compound; space group; case; theory; remark; result; expt.
Ta₂N(101̄0) surface; P3̄m1; d_slab = 8.1 Å; DFT (r2SCAN); -; E_vac − EF 4.09 eV; -
ScAuGe(112̄0) surface; P6₃mc; d_slab = 4.3 Å; r²SCAN+SOC; -; near-Fermi-level density of states (DOS, window half-width ≈ 0.2 eV) 0.412 states/eV per atom; -
TaCr2; P63/mmc; -; DFT (PBE); -; calculated bandgap energy 0.00 eV; -
cubic K₂SiF₆(110) surface; -; d_slab = 8.6 Å; DFT (PBE); -; calculated smallest direct gap 6.513 eV; bulk K2SiF6 (Fm-3m): optical gap = 9.6 eV (powder, 7.3 K, exciton peak in synchrotron VUV luminescence excitation spectrum)
TiSnSSe₃; Pm; Sc_Ti defect, 25% Sc-doped; DFT (LDA); doubtful; near-Fermi-level density of states (DOS, window half-width ≈ 0.4 eV) 0.337 states/eV per atom; -
PtPdSi(100) surface; I4̄m2; d_slab = 10.1 Å; DFT (r2SCAN); -; near-Fermi-level density of states (DOS, window half-width ≈ 0.2 eV) 0.328 states/eV per atom; -
ordered In₀.₄Ga₀.₆As; Cm; neutral In_Ga defect (site 3 of 3), supercell size: 40 atoms, reference: pure elements; PW91; doubtful: it includes the strain energy of another functional's geometry; defect formation energy 0.46 eV; -
MgBC; P6̄m2; -; DFT (PBEsol); -; mean atomic volume 8.7 Å³/atom; -
BaSrTi2O6; Pm; -; DFT (PBEsol); -; "unit cell dimension a 3.923 angstrom; b lattice parameter 7.842 angstrom; cell length c 3.970 angstrom"; -
Ti₂N₂O; Cmc2₁; neutral Nᵢ defect, calculated in a cell of 30 atoms; DFT (PBE); -; "calculated max. energy gap near EF 0.633 eV; calculated ε(lowest unoccupied) − ε(highest occupied) 0.442 eV"; -
ThWB₄(010) surface; Cmmm; d_slab = 4.8 Å; DFT (PBEsol); -; E_vac − EF 3.26 eV; -
PbSe; Cmcm; two-dimensional crystal, 2L; HSE06@PBE; -; ionisation energy 4.79 eV; -